{"formula": "CoNi3Si8", "sg": "C2/m", "xc": "DFT (LDA)", "density of states within about 0.4 eV of the Fermi level [states/eV per atom]": 0.202}
{"formula": "K5CuSe3", "sg": "P-62m", "xc": "DFT-PBEsol", "formation energy [eV/atom]": -0.84}
{"formula": "CdCo3O4", "sg": "#221", "xc": "PET-OMat-S (machine-learned potential)", "remark": "not the ground state", "lowest optical phonon at the zone centre (negative if imaginary) [cm⁻¹]": 98.44}
{"formula": "MoB2", "sg": "#194", "case": "(11-20) biaxial strain, ε = +1.5%", "xc": "PET-OMat-S (machine-learned potential)", "energy relative to the unstrained cell [meV/atom]": 8.636, "mean in-plane stress, positive in tension [GPa]": 9.438}
{"formula": "SnSi2Ge3", "sg": "I-4m2", "case": "+3% biaxial strain in the (001) plane", "xc": "DFT-PBE", "strain normal to the (001) plane [%]": -2.252}
{"formula": "Sc2AuGaGe2", "sg": "#25", "xc": "DFT-PBEsol", "density [g/cm³]": 7.909, "mean distance to the nearest neighbour [Å]": 2.625, "lattice constant a [Å]": 3.228, "lattice constant b [Å]": 4.383, "lattice constant c [Å]": 7.446, "mean distance from the Ga site to its 3 nearest neighbours [Å]": 2.492}
{"formula": "VNbO4", "sg": "Pbcn", "xc": "SevenNet-0 (machine-learned potential)", "lowest optical phonon at the zone centre (negative if imaginary) [cm⁻¹]": -81.32}
{"formula": "Fe3Co2Mn", "sg": "#123", "xc": "DFT-PBEsol", "density [g/cm³]": 8.564, "mean distance to the nearest neighbour [Å]": 2.422, "lattice constant a [Å]": 2.790, "lattice constant c [Å]": 8.477, "mean distance from the Mn site to its 14 nearest neighbours [Å]": 2.583}
{"formula": "C15 CaIr2", "xc": "DFT-PBEsol", "volume [Å³/atom]": 17.5}
{"formula": "ordered Mg0.5Zn0.5O", "sg": "#156", "case": "(10-10) in-plane biaxial strain of +2%, no out-of-plane cell relaxation", "xc": "DFT-PBEsol", "calculated band gap [eV]": 1.51, "experiment": "Mg0.5Zn0.5O (alloy): band gap 4.5 eV (film, metastable solid solution)"}
{"formula": "Bi3SbSe6", "case": "isolated sheet", "xc": "HSE06+D3(BJ)", "calculated smallest direct gap [eV]": 1.568}
{"formula": "AuAgGa4", "sg": "Pmn21", "xc": "PET-OMAD-S (machine-learned potential)", "remark": "doubtful: it relaxed to a cell whose proportions differ from the given one's by over 8%; without LO-TO splitting", "highest zone-center phonon frequency [cm-1]": 210}
{"formula": "AgCuIn2", "sg": "#156", "xc": "DFT-PBE", "density of states within about 0.2 eV of the Fermi level [states/eV per atom]": 0.352, "mean Fermi velocity [10⁵ m/s]": 9.160}
{"formula": "Ti3WSi4", "sg": "Pm", "xc": "DFT-r2SCAN", "mean distance from the W site to its 7 nearest neighbours [Å]": 2.598}
{"formula": "TaSi4C5", "sg": "#8", "xc": "GFN1-xTB (tight binding)", "elastic Debye temperature [K]": 605.4}
{"formula": "ordered In0.5Al1.5O3", "sg": "#146", "case": "(0001) in-plane biaxial strain of +2.4%, no out-of-plane cell relaxation", "xc": "DFT-PBEsol", "mean electron effective mass [m_e]": 0.33}
{"formula": "γ-GaSe", "case": "(0001) biaxial strain, ε = +2%", "xc": "PET-OMAD-S+D3(BJ) (machine-learned potential)", "volume [Å³/atom]": 23.5, "experiment": "unstrained GaSe (P63/mmc): volume 24.13 Å³/atom (diffraction)"}
{"formula": "IrCo3GeSi3", "sg": "#146", "xc": "SevenNet-l3i5 (machine-learned potential)", "lowest optical phonon at the zone centre (negative if imaginary) [cm⁻¹]": 87.61}
{"formula": "WS2", "case": "sheet, -0.75% biaxial strain in its plane", "xc": "GFN1-xTB (tight binding)", "remark": "without LO-TO splitting", "highest zone-center phonon frequency [cm-1]": 455}
{"formula": "GeBiSbTe4", "sg": "#160", "xc": "DFT (LDA)", "volume [Å³/atom]": 30.0}
{"formula": "MoNbCN", "sg": "R3m", "xc": "DFT-PBE", "density of states within about 0.2 eV of the Fermi level [states/eV per atom]": 0.394}
{"formula": "Cd3Ag5", "sg": "#6", "xc": "DFT-PBEsol", "mean distance from the Cd site to its 12 nearest neighbours [Å]": 2.953}
{"formula": "Hf3ZrO8", "sg": "P1", "case": "-0.75% biaxial strain in the (001) plane", "xc": "DFT-r2SCAN", "lattice constant a [Å]": 4.987, "lattice constant b [Å]": 5.016, "lattice constant c [Å]": 5.265, "density [g/cm³]": 9.516, "mean distance to the nearest neighbour [Å]": 2.050, "shortest distance from Hf to its first shell of neighbours [Å]": 2.014}
{"formula": "ordered Sc0.5Ga0.5N", "sg": "#156", "xc": "DFT-PBE", "remark": "doubtful", "hole mass (harmonic mean over directions) [m_e]": 0.730}
{"formula": "InGaAlP3", "sg": "P3m1", "xc": "DFT-PBEsol", "formation energy [eV/atom]": -0.37}
{"formula": "Cu", "sg": "#63", "xc": "DFT-PBEsol", "volume [Å³/atom]": 11.9, "experiment": "Cu (Fm-3m): volume 11.60 Å³/atom (diffraction)"}
{"formula": "In2S3", "sg": "#166", "xc": "DFT (LDA)", "shear modulus (Hill average) [GPa]": 26.60, "Young's modulus (Hill average) [GPa]": 67.13, "elastic constant C11 [GPa]": 125.4, "elastic constant C12 [GPa]": 46.14, "elastic constant C13 [GPa]": 24.83, "elastic constant C33 [GPa]": 44.73}
{"formula": "Al3PAs2", "sg": "#156", "case": "ε_[11-20] = -2%, uniaxial", "xc": "DFT-PBE", "mean transverse strain [%]": 0.483}
{"formula": "Hf3SnS8", "sg": "P-3m1", "case": "+1% biaxial strain in the (0001) plane", "xc": "SevenNet-l3i5+D3(BJ) (machine-learned potential)", "energy relative to the unstrained cell [meV/atom]": 2.158, "mean in-plane stress, positive in tension [GPa]": 1.562}
{"formula": "monoclinic InSe", "case": "(010) biaxial strain, ε = +1.5%", "xc": "PBE+D3", "remark": "doubtful: it relaxed to a cell whose proportions differ from the given one's by over 8%", "lowest optical phonon at the zone centre (negative if imaginary) [cm⁻¹]": 59.22}
{"formula": "SrSnO3", "sg": "Imma", "case": "+1.5% biaxial strain in the (001) plane", "xc": "HSE06@PBE", "calculated band gap [eV]": 2.80, "experiment": "unstrained SrSnO3 (perovskite, Pnma): optical gap 4.06 eV"}
{"formula": "Nb2Zr2N3", "sg": "#139", "case": "under uniaxial strain of +3.6% in the [110] direction, other dimensions fixed", "xc": "DFT (LDA)", "density of states within about 0.2 eV of the Fermi level [states/eV per atom]": 0.480}